crystal; symmetry; functional; calculated energy gap [eV]; observed
CuZn2BS4; I-42m; HSE06; 3.4; -
SrCuFeF7; #15; HSE06; 4.3; -
hexagonal cesium cadmium tribromide; -; HSE06; 4.1; optical gap 4.1 eV (experimental value quoted from earlier work)
Y3ThPSe5; P21/m; r²SCAN+rVV10; 0.3; -
BaSnF6 (barium hexafluorostannate); #148; HSE06; 7.8; -
Sc2CI; P63/mmc; r2SCAN; 0.0; -
TlIn5S8; #12; HSE06; 2.6; -
ordered Cs0.5Na0.5H; #152; HSE06; 4.1; -
BaPd2B2C; I4/mmm; r2SCAN; 0.0; -
perovskite strontium hafnium sulfide; #62; HSE06; 2.3; -
Ba3CeSe7; #44; HSE06; 1.8; -
CdSnSCl2; #63; HSE06; 3.3; CdSnSCl2 (orthorhombic): band gap 2.87 eV
Tl5Zn2F13; I4/mmm; r2SCAN; 1.3; -
LuYO3; #8; DD-r²SCANH with spin-orbit coupling; 6.5; -
NaCaAlF6; P-6c2; HSE06; 9.2; -
Ca2PbMoO6; #63; HSE06; 2.9; -